- TaVNi6 in Pmm2, #25, biaxial ε∥ = +2.4%, (010) plane: GGA-PBEsol volume 11.7 Å3/atom
- Mo4GaTe4Se4 in F-43m, #216: SevenNet-0 (machine-learned potential) volume 24.1 Å3/atom [measured: volume = 23.03 Å³/atom (diffraction)]
- Mg2ZnAs2 in Ibam, #72, -3% uniaxial strain parallel to [001]: GGA-PBEsol calculated band gap 0.00 eV
- Mg3HgSSe3 in Pm, #6: M06-HF strong-absorption onset (α = 10 μm⁻¹) 7.113 eV, optical reflectivity at a wavelength of 589 nm 8.874 %, index of refraction at 589 nm 1.849, absorption index k at 589 nm 0.000, index of refraction at 193 nm 2.177, absorption index k at 193 nm 0.000
- HfTiAsSb in P63mc, #186: r2SCAN+rVV10 calculated band gap 0.00 eV
- ScNi6Zn in P-6m2, #187: OFR2 net magnetization 0.20 μB/atom
- PdAg4Zn4 in I4/mmm, #139: DFT-LDA calculated band gap 0.00 eV
- Si2H2Cl4 in P21/c, #14: rVV10 (remark: doubtful) hole effective mass (harmonic mean over directions) 5.537 mₑ
- AuCd2AlTe4 in I-42m, #121: GGA-PBEsol ρ 6.264 g cm⁻³, ⟨dNN⟩ 2.694 Å, unit-cell edge length a 6.341 Å, c-axis lattice parameter 12.65 Å, mean bond length between the Au site and its 4 nearest neighbours 2.726 Å
- Hf3ZrO2Te2 in P3m1, #156, cell parameters taken from Hf3ZrC2Te2: GGA-PBEsol elastic stiffness constant C33 242.6 GPa, elastic stiffness constant C44 48.69 GPa, Hill-averaged Poisson ratio 0.329, aggregate compressional wave velocity VP 4.211 km s⁻¹, speed of sound (shear waves, polycrystal) 2.127 km s⁻¹, elastic-constant Debye temperature TD 274.9 K
- V2Al in I4/mmm: rSCAN near-Fermi-level density of states (DOS, window half-width ≈ 0.2 eV) 0.833 states/eV per atom, average electron speed at the Fermi level 3.010 10⁵ m/s
- Zr2Nb3CrN6 in P3m1, #156, ↑↓↑↓ spin stacking of (0001) planes: HSE03 net magnetization 0.00 μB/atom